DFT results

With PET-OMat-S+D3(BJ) (machine-learned potential), we obtain for ordered Ga0.5Al0.5N (P3m1, no. 156) a formation energy of -1.08 eV per atom.
With GGA-PBE, we obtain for Cd6S3TeSe2 (P31m, no. 157) a calculated band gap of 0.51 eV.
Calculations on a neutral N interstitial in RhIrO4 (Cmmm) (24-atom cell) with GGA-PBE yield a largest shift of a host atom of 1.214 Å.
With MACE-MPA-0 (machine-learned potential), we obtain for N-site C (site 4 of 4) in GeSi2N4 (P21/m, no. 11) (substituted fraction x = 1/16) a substitution energy of 2.77 eV.
Calculations on the (100) FeCoB2 surface (Pmn21, no. 31) (6.0 Å thick film) with GGA-PBEsol yield a surface energy of 3.44 J/m².
With optB88-vdW, we obtain for the (001) facet of Au (gold) (4.1 Å thick film) a surface energy of 1.17 J/m². In the lab, Au (Fm-3m) shows a mean surface energy of 1.35 J/m².
Calculations on Ca2SbBr (P-6m2) with HSE06@PBE yield a calculated smallest direct gap of 2.158 eV.
Calculations on the (0001) TiGe surface (P63/mmc, no. 194) (12.7 Å thick film) with LDA yield a surface energy of 1.55 J/m².
With r2SCAN+rVV10, we obtain for 3R-molybdenum disulfide (R3m, no. 160) a hole mass (harmonic mean over directions) of 0.657 m_e. As measured, MoS2 (2H, P63/mmc) has a hole mass of 0.8 m_e (in the basal plane, 20 K, ARPES).
Calculations on 1T-NiTe2 (P-3m1) with GGA-PBE (remark: doubtful: it includes the strain energy of another functional's geometry) yield a formation energy of -0.22 eV per atom. When it is measured, the formation enthalpy is -21 kcal/mol (298 K).
With PET-MAD-S 1.6 (machine-learned potential), we obtain for ordered Sc0.5Al0.5N (P4/mmm, no. 123) a bulk modulus of 216 GPa.
With LDA, we obtain for the (100) gamma-triphosphorus pentanitride surface (Imm2, no. 44) (3.9 Å thick film) a surface energy of 3.06 J/m².
With SevenNet-0 (machine-learned potential), we obtain for the (101) RuNi surface (P4/mmm, no. 123) (10.6 Å thick film) a surface energy of 1.87 J/m².
With LDA, we obtain for a 2D slab of WO2 (tungsten dioxide) (P63/mmc, no. 194) (2-layer stack) an ionization energy of 6.53 eV.
With GGA-PBEsol, we obtain for the (100) KAg2AsO4 surface (I-42m, no. 121) (8.8 Å thick film) an ionization energy of 5.26 eV.
Calculations on P substituting for S in a sheet of HfTiS2Se2 (1 in 12) with r²SCAN yield a substitution energy of 2.64 eV.
With HSE06@PBE, we obtain for the (11-20) Sn3SeTe2 surface (P-3m1, no. 164) (8.7 Å thick film) an electron affinity of 3.80 eV.
Calculations on the (110) surface of MoNiSi (F-43m) (3.9 Å film) with GGA-PBEsol yield a work function of 4.71 eV.
With GGA-PBEsol, we obtain for the (11-20) CsRbClI surface (R3m, no. 160) (10.2 Å thick film) (remark: doubtful: it includes the strain energy of another functional's geometry) a surface energy of 0.16 J/m².
Calculations on CoAg (P-6m2) with GGA-PBE yield a bulk modulus of 129 GPa.
Calculations on the neutral Cu interstitial in ordered Sn0.2Si0.8C (R3m, no. 160) (supercell size: 30 atoms, reference: pure elements) with PBE+D3(BJ) (remark: doubtful: it includes the strain energy of another functional's geometry) yield a formation energy of 5.36 eV.
Calculations on a 2D slab of Cr4O4BrCl3 with GGA-PBEsol (remark: doubtful) yield an ionization energy of 5.32 eV.
Calculations on the (001) S-MgCuAl2 surface (14.2 Å thick film) with GGA-PBEsol yield a density of states within about 0.2 eV of the Fermi level of 0.381 states/eV per atom.
With GGA-PBEsol, we obtain for the (11-20) ZrWC2 surface (P-6m2, no. 187) (7.7 Å thick film) a surface energy of 3.62 J/m².